Compound & Space group & Case & Method & Remark & Result & lab value \\
\hline
BiTeBr & P3m1 & - & vdW-DF-cx & - & crystallographic density D_x 6.73 g/cm^3 & density = 6.65 g/cm³ (experimental density) \\
LaHBr2 & P63/mmc & - & r²SCAN+rVV10 & - & ΔH_f -1.8 eV atom⁻¹ & - \\
K4PtH2 & R-3m & - & DFT-HSE06 & - & mean atomic volume 33 Å³ per atom & - \\
Hf2Ti3Ni2Os3 & Pmma & (001) surface plane & learned potential, on a structure that it relaxed and DFT didn't & - & E_ads(H) from an ML potential on its own relaxed geometry without DFT relaxation -0.81 eV & - \\
Li7TlBi2Te & I4mm & - & DFT-r2SCAN & - & ΔH_f -0.7 eV atom⁻¹ & - \\
Ni3Bi & I4/mmm & - & DFT-r2SCAN & - & crystallographic density D_x 9.77 g/cm^3; energy relative to the most stable decomposition products 67 meV per atom; cohesive energy 3.99 eV atom⁻¹; total DOS at the Fermi energy 0.91 per eV per atom & - \\
LiAlO2 & P41212 & - & DFT-PBE & - & net magnetic moment μ 0.0 μ_B/atom & - \\
cementite-type Cr3C & - & - & DFT-PBE & - & ΔH_f -0.1 eV atom⁻¹ & - \\
Rb2HgSnTe4 & I-42m & - & DFT-PBE & - & net magnetic moment μ 0.0 μ_B/atom & - \\
Rb2WSe4 & C2/m & - & DFT-PBE & - & mean atomic volume 40 Å³ per atom & - \\
MnRhPtZn & P4mm & - & DFT-r2SCAN & - & bulk modulus K 185 GPa & - \\
LiSc2Pd & P4/mmm & - & DFT-PBE & - & mean atomic volume 19 Å³ per atom & - \\
Mn3Rh & Cmcm & - & DFT-r2SCAN & - & net magnetic moment μ 1.1 μ_B/atom & - \\
Ba2LaTaO6 & C2/m & - & DFT-r2SCAN & - & mean atomic volume 16 Å³ per atom & - \\
double perovskite NaBa2IO6 & - & - & DFT-HSE06 & - & computed VBM–CBM gap 4.5 eV & - \\
K2CuPdCl5 & P4/mmm & - & DFT-r2SCAN & - & crystallographic density D_x 3.18 g/cm^3; cohesive energy 3.17 eV atom⁻¹ & - \\
SrAu2 & Imma & spin-paired calculation & DFT-PBE & - & crystallographic density D_x 10.47 g/cm^3; cohesive energy 3.31 eV atom⁻¹; total DOS at the Fermi energy 0.30 per eV per atom & - \\
KCrOsO6 & Imma & - & r²SCAN+rVV10 & the magnetic order is undecided & net magnetic moment μ 0.3 μ_B/atom & - \\
RbCdAuS2 & Pcca & - & DFT-HSE06 & - & computed VBM–CBM gap 3.0 eV & RbCdAuS2 (orthorhombic): band gap = 2.81 eV \\
ScMnAl & P4122 & - & DFT-r2SCAN & - & ΔH_f -0.4 eV atom⁻¹ & - \\
SrCdSi2O6 & C2/c & - & DFT-r2SCAN & - & crystallographic density D_x 4.60 g/cm^3; energy relative to the most stable decomposition products 15 meV per atom; cohesive energy 5.73 eV atom⁻¹ & - \\
V2Pt & Cmcm & - & DFT-PBE & - & crystallographic density D_x 11.31 g/cm^3; energy relative to the most stable decomposition products 190 meV per atom; cohesive energy 5.72 eV atom⁻¹; total DOS at the Fermi energy 1.05 per eV per atom & - \\
Se & R-3m & - & DFT-PBE & - & computed E_g (direct) 0.81 eV & Se (P3221): smallest direct gap = 1.95 eV (at an unstated temperature) \\
TlCo2ScSe4 & P-3m1 & - & DFT-r2SCAN & - & maximum local magnetic moment 2.30 Bohr magnetons; volume magnetization μ_0M 0.00 T; magnetic energy difference ΔE = E_other − E_FM (lowest-energy other order) -102 meV per magnetic atom & - \\